Computed values

[DFT-LDA] RbBiF4 in R-3m, keeping the KBiF4 lattice (remark: without LO-TO splitting): highest optical phonon frequency at Γ = 468 cm-1
[GGA-PBEsol] ZrMoCoSi2 in I-4m2, (001)-plane biaxial strain: +0.5%: atomic volume = 14.9 Å3/atom
[GGA-PBEsol] La2YAlO6 in P3m1, keeping the La2YScO6 lattice: theoretical minimum direct band gap = 2.685 eV
[SevenNet-0 (machine-learned potential)] Li3Co2ZnO6 in C2/m: lowest zone-center optical phonon frequency (negative if imaginary) = 22.30 cm-1
[PBE0] CaF2 in Fm-3m: theoretical energy gap = 9.95 eV; vs lab value: band gap = 11.92 eV
[GGA-PBEsol] fcc Fe in Fm-3m (remark: not the ground state): total magnetic moment per atom = 0.45 μB per atom; vs lab value: Fe (fcc, Fm-3m): saturation moment per atom = 2.5 μB (film, metastable fcc, epitaxial, high-spin, lattice constant 3.65 A)
[GGA-PBEsol] MnFe2 in P-3m1, -1.5% biaxial strain in the (10-10) plane: total magnetic moment per atom = 1.70 μB per atom
[DFT-LDA] Nb2Mo4IrPt in Pm: lowest zone-center optical phonon frequency (negative if imaginary) = 71.85 cm-1
[GGA-PBEsol] Sn2Si3C4Ge in R3m, (0001)-plane biaxial strain: +1%: a-axis length = 3.451 Å, c-axis length = 42.55 Å, ρ_calc = 5.022 g/cm3, average nearest-neighbor distance = 1.999 Å, minimum first-shell distance around Ge = 2.268 Å, maximum first-shell bond length around germanium = 2.268 Å
[SevenNet-0 (machine-learned potential)] LiCrS2 in P-3m1 (remark: not the ground state): atomic volume = 16.0 Å3/atom; vs lab value: volume = 15.57 Å³/atom (diffraction)
[GGA-PBE] CdGeI6, sheet, -0.8% biaxial strain in its plane: strain energy per atom = 0.837 meV/atom, average in-plane stress σ2D (+ tensile, − compressive) = -0.147 N/m
[GGA-PBEsol] Co2Cu3 in R-3m, (0001)-plane biaxial strain: +3%: total magnetic moment per atom = 0.62 μB per atom
[SevenNet-l3i5 (machine-learned potential)] YAl2GaO6 in R3: lowest zone-center optical phonon frequency (negative if imaginary) = 167.8 cm-1
[HSE06@PBE] WMo3S4Te4 in Pm, (001)-plane biaxial strain: +3%: theoretical energy gap = 0.85 eV
[GGA-PBEsol] TiTaRuAl in P4mm: atomic volume = 15.6 Å3/atom
[PET-MAD-S 1.6 (machine-learned potential)] Na2Mg2CS in P4mm (remark: without LO-TO splitting): highest optical phonon frequency at Γ = 523 cm-1
[r²SCAN] ZrNb2TaSi8 in C222, (001) plane strained biaxially by +3.6%, remaining dimensions unchanged: average nearest-neighbor distance = 2.627 Å, minimum first-shell distance around Zr = 2.719 Å, maximum first-shell bond length around zirconium = 3.362 Å
[SevenNet-0 (machine-learned potential)] VNbCN in P3m1: E_f = -0.55 eV per atom
[GGA-PBEsol] CrTi2HfN4 in Pmmm, (001)-plane biaxial strain: +2%: a-axis length = 3.086 Å, lattice constant b = 4.381 Å, c-axis length = 5.884 Å, ρ_calc = 7.979 g/cm3, average nearest-neighbor distance = 2.105 Å, minimum first-shell distance around Ti = 2.076 Å
[PET-MAD-S 1.6+D3(BJ) (machine-learned potential)] wurtzite HgTe, (11-20)-plane biaxial strain: -0.75%: atomic volume = 34.7 Å3/atom; vs lab value: unstrained HgTe (F-43m): volume = 33.70 Å³/atom (diffraction)
[PET-OMat-S (machine-learned potential)] NbMoRu6 in P4/mmm, (001) plane strained biaxially by +3%, remaining dimensions unchanged: strain energy per atom = 44.40 meV/atom, average in-plane stress (tensile positive) = 15.29 GPa
[GGA-PBE] β-ZnP2 in P21/c: E_f = -0.26 eV per atom; vs lab value: ZnP2 (tetragonal, P41212): formation enthalpy = -101.7 kJ/mol (298 K)
[MS2] wurtzite AlSb in P63mc: mh* (harmonic average over directions) = 0.260 m₀; vs lab value: AlSb (F-43m): hole mass = 0.4 m_e (mean value)
[r²SCAN+D3(BJ)] PbSiAs2 in R3m, under 3 GPa pressure: a-axis length = 3.798 Å, c-axis length = 25.27 Å, ρ_calc = 6.080 g/cm3, average nearest-neighbor distance = 2.416 Å, minimum first-shell distance around As = 2.278 Å, maximum first-shell bond length around arsenic = 2.415 Å